DFT results

- Sc4Ga3N7 (Immm): PET-OMat-S+D3(BJ) (machine-learned potential) (remark: without LO-TO splitting) highest phonon wavenumber at q = 0 (without LO–TO splitting) 675 cm⁻¹
- Sc2GaAlN4 (P4/mmm), under biaxial strain of +2.4% in the (001) plane, other dimensions fixed: r²SCAN theoretical energy band gap 0.6 eV
- MgHgTe2 (C2/m): r2SCAN-L (remark: doubtful: the gap is so narrow that the bands may be inverted) hole effective mass m_h* harmonically averaged over directions 0.620 m_e
- Li2SnGeSe2S2 (Fmm2): AM05 (remark: doubtful) hole effective mass m_h* harmonically averaged over directions 0.617 m_e
- Y6C2NO3 (C2/m), at 4 GPa: r²SCAN unit cell dimension a 5.988 Å, unit cell dimension b 10.38 Å, c-axis length 5.958 Å, density 5.898 g/cc, average nearest-neighbor distance ⟨d_NN⟩ 2.426 Å, shortest O nearest-neighbour distance 2.462 Å
- LaPd2SbAs (Cmcm): rev-vdW-DF2 density of electronic states g(E) within roughly 0.2 eV on either side of the Fermi level 0.327 states/eV per atom
- Ag4Sn2Se3STe2 (P1): r2SCANh theoretical energy band gap 0.9 eV
- CrMo3Ru2 (R-3m), -1.2% biaxial strain in the (11-20) plane: HSE06 density of electronic states g(E) within roughly 0.2 eV on either side of the Fermi level 0.508 states/eV per atom, ΔE vs. the undeformed cell 6.263 meV atom⁻¹, average in-plane stress (σ_xx + σ_yy)/2 (tensile > 0) -5.918 GPa
- Hf4CuZnN2 (P-6m2): r2SCAN+SOC density of electronic states g(E) within roughly 0.2 eV on either side of the Fermi level 0.534 states/eV per atom
- Nb2VAu2 (I4/mmm): r²SCAN theoretical energy band gap 0.0 eV
- Zn3Al (R-3m): HSE12s frequency of the lowest Γ-point optical mode (negative values denote imaginary frequencies) 67.14 cm⁻¹
- V5RhAl2 (P-4m2): LDA (remark: doubtful: it includes the strain energy of another functional's geometry) formation energy from the elements -0.3 eV atom⁻¹
- In3AlP2As2 (Pmm2): r²SCAN volume per atom 26 Å³ per atom
- Pt4Al3Sn5 (P-43m): r²SCAN density 9.897 g/cc, average nearest-neighbor distance ⟨d_NN⟩ 2.681 Å, unit cell dimension a 6.250 Å, mean interatomic distance between tin and its 4 nearest neighbouring atoms 2.722 Å, mean interatomic distance between aluminum and its 4 nearest neighbouring atoms 2.681 Å
- NaCa2AsO (P4/mmm): WC formation energy from the elements -1.8 eV atom⁻¹
- Li2TlSbO4 (I-42m): GAM conduction-band effective mass 0.95 m_e
- SrGdZn2Ga2 (P-3m1): r²SCAN volume per atom 23 Å³ per atom
- KNaZnO2 (C2/c): SevenNet-0 (machine-learned potential) formation energy from the elements -1.4 eV atom⁻¹
- body-centered cubic V, +0.75% [111] uniaxial strain: PET-OMAD-S (machine-learned potential) volume per atom 13 Å³ per atom [measured: unstrained V (Im-3m): volume = 13.86 Å³/atom (diffraction)]
- NbNiCuAl (P6_3mc): r²SCAN theoretical energy band gap 0.0 eV
- MnPd5 (P-62m): HISS (remark: not the ground state; without LO-TO splitting) highest phonon wavenumber at q = 0 (without LO–TO splitting) 209 cm⁻¹
- LiLuRuH6 (F-43m): HLE16 conduction-band effective mass 0.65 m_e
- MnRhPtAl (F-43m): MACE-MPA-0 (machine-learned potential) (remark: without LO-TO splitting) highest phonon wavenumber at q = 0 (without LO–TO splitting) 265 cm⁻¹
- AuBiO2 (P21/m): HSE06 theoretical energy band gap 2.0 eV